Computed values

Within r2SCAN+U, Cu2MgGeO4 [Pmn2_1, orthorhombic] (spin-paired calculation) is found to have a density of 5.05 g/cm^3.

CaZrAs2 [R-3m, rhombohedral] was studied in DFT-r2SCAN, where its bulk modulus equals 77 GPa.

Within DFT-HSE06, farringtonite-type Co3(PO4)2 is found to have a maximum local magnetic moment of 2.65 Bohr magnetons, a saturation magnetic polarisation Js of 0.00 T and an E(lowest non-FM order) − E(FM) of -5 meV per magnetic atom. When it is measured, the ordered moment is 3.77 μB (single crystal, for Co, 4.2 K, single-crystal neutron diffraction).

Within DFT-r2SCAN, In2Ga3P3S3 [Pmm2] is found to have a magnetic moment of 0.00 Bohr magnetons per atom.

The (116) surface of MgGeP2 [I-42d] was studied in DFT-r2SCAN (remark: may be polar), where its γ_surf equals 0.90 J m⁻².

LiTi2O4 spinel was studied in DFT-r2SCAN (remark: the magnetic order is undecided), where its magnetic moment equals 0.08 Bohr magnetons per atom.

The (011) surface of Ba2U2O7 [Imma] was studied in DFT-r2SCAN (remark: may be polar), where its γ_surf equals 1.02 J m⁻².

Within DFT-r2SCAN, B2 TiCo [Pm-3m, cubic] (spin-paired calculation) is found to have a bulk modulus of 195 GPa. Experiment gives TiCo (Pm-3m) a bulk modulus of 154 GPa.

H_i in Ca2Pd2Ag [Immm, orthorhombic] was studied in DFT-r2SCAN, where its Eb of one added H atom equals 0.22 eV, its volume occupied by a single inserted H atom equals 6.2 Å³ and its change in the cell's net magnetic moment due to a single hydrogen interstitial equals 0.00 Bohr magnetons.

Within r2SCANh, Zn16Se15S [Cm, monoclinic] is found to have an atomic volume of 22.5 Å³/atom.

Within optB86b-vdW, BiOS [I4/mmm, tetragonal] is found to have an atomic volume of 18.9 Å³/atom.

Ag2HgGeSe4(110) [I-4, tetragonal] was studied in DFT-r2SCAN, where its ΔE_ads of undissociated H2 at the r²SCAN level equals -0.06 eV.